{"compound": "SrF₂", "system": "(110)-oriented slab, about 8 Å thick, with Pb for the outermost Sr", "method": "GGA-PBEsol", "avg. NN distance rNN [Å]": 2.396, "thickness d from the bottommost to the topmost atom [Å]": 5.953, "first-neighbor distance from a substitutional site to the film's host atoms [Å]": 2.404}
{"compound": "cubic CoCs₃F₆ (110)", "space_group": "Fm-3m", "system": "6.8 Å film", "method": "GGA-PBE", "remark": "not the ground state", "largest local magnetic moment (spin contribution) [μB]": 2.949}
{"compound": "ThSc3", "space_group": "Pm-3m", "method": "r2SCAN+rVV10", "calculated band-gap energy [eV]": 0.00}
{"compound": "Na6SbBi", "space_group": "P-6m2", "system": "neutral Li interstitial, 24-atom cell", "method": "GGA-PBE", "largest atomic shift in the host crystal [Å]": 3.027}
{"compound": "FeB-type ZrSi", "method": "r2SCAN meta-GGA", "cell length a [Å]": 7.007, "b-axis length [Å]": 3.794, "cell length c [Å]": 5.314, "mass per unit volume [g/cm3]": 5.609, "avg. NN distance rNN [Å]": 2.601, "shortest interatomic distance d_min [Å]": 2.463, "experiment": "a = 6.968, b = 3.778, c = 5.291 Å (diffraction, on the paper's own axes), density = 5.66 g/cm³ (FeB type)"}
{"compound": "trigonal SnLi₂N₂ (10-11)", "space_group": "P-3m1", "system": "7.5 Å film", "method": "GGA-PBEsol", "avg. NN distance rNN [Å]": 1.941, "film thickness measured between the outermost atomic centers [Å]": 8.838, "shortest interatomic distance d_min [Å]": 1.821}
{"compound": "triclinic Bi₂AlGa", "space_group": "P1", "system": "substitutional As on the Bi site (As_Bi) (site 6 of 6), 1 in 12", "method": "r2SCAN meta-GGA", "ΔE_sub [eV]": -0.82}
{"compound": "hexagonal SiPb (10-10)", "space_group": "P6₃mc", "system": "7.7 Å film", "method": "GGA-PBE", "avg. NN distance rNN [Å]": 2.696, "film thickness measured between the outermost atomic centers [Å]": 5.783, "shortest interatomic distance d_min [Å]": 2.666}